First-principles data

Formula & Symmetry & System & Theory & Remark & Result & experimental value \\
\hline
Hf3TiO8 & Cmmm & - & evGW0@r2SCAN & - & theoretical smallest direct gap 3.663 eV & - \\
trigonal In5AlP5As & P3m1 & - & GW (G₀W₀@r2SCAN) & - & theoretical smallest direct gap 1.223 eV & - \\
cubic Mg6PbO8 & Fm-3m & - & DD-PBE0 & - & theoretical smallest direct gap 4.801 eV & - \\
InGa7Te2Se6 & P3m1 & - & r2SCAN50 & - & theoretical smallest direct gap 3.073 eV & - \\
tetragonal Tl2CdPbS4 & I-42m & - & GLLB-SC & - & theoretical smallest direct gap 1.582 eV & - \\
monoclinic C6H4N2O4 & P21/c & - & SCAN+rVV10 & - & theoretical smallest direct gap 2.722 eV & - \\
orthorhombic ordered GeSe0.25Te0.75 & Pmc21 & -1.5% biaxial strain parallel to (001) & DFT-LDA & doubtful: the gap is so narrow that the bands may be crossed or inverted & theoretical smallest direct gap 0.357 eV & - \\
monoclinic ordered Mg0.5Zn0.5O & C2/m & pressurized to 16 GPa & HSE06 hybrid DFT & - & theoretical smallest direct gap 4.584 eV & Mg0.5Zn0.5O (alloy, P63mc): band gap = 4.5 eV (film) \\
monoclinic Sr3RhC3P2N & Pm & - & HSE06 hybrid DFT & - & theoretical smallest direct gap 0.822 eV; hole mass (harmonic mean over directions) 0.592 m_e & - \\
trigonal InAl5As3P3 & P3m1 & -2.25% [11-20] uniaxial strain, lateral dimensions fixed & WC & - & theoretical smallest direct gap 1.108 eV & - \\
orthorhombic CsTlF2 & Amm2 & - & DD-r2SCANH & - & theoretical smallest direct gap 5.942 eV & - \\
PbMgSe2 & Pmc21 & on the lattice of PbCdSe2 & HSE06 hybrid DFT & - & theoretical smallest direct gap 2.705 eV; median energy of the optical transitions 5.441 eV & - \\
cubic Xe & Im-3m & +1.2% shear deformation between [001] and [110] & HSE06+D3 & - & theoretical smallest direct gap 7.366 eV; energy relative to the unstrained cell 0.064 meV/atom; shear stress 0.020 GPa & unstrained Xe (Fm-3m): band gap = 9.3 eV (exciton series limit in absorption and reflection) \\
rhombohedral Au2AlGaO4 & R-3m & - & HSE06 hybrid DFT & - & theoretical smallest direct gap 2.624 eV; shear modulus (Hill average) 70.04 GPa; Young's modulus (Hill average) 186.6 GPa; elastic constant C11 289.8 GPa; elastic constant C12 102.5 GPa; elastic constant C13 106.4 GPa & - \\
antiperovskite Ca3SnO & Pm-3m & -1.5% biaxial strain in the (110) plane & PBE0 & - & theoretical smallest direct gap 0.973 eV & - \\
triclinic Pb4Cu4TeSSe4 & P-1 & cell parameters taken from Ba4Cu4TeSSe4 & PBEsol0 & - & theoretical smallest direct gap 1.129 eV & - \\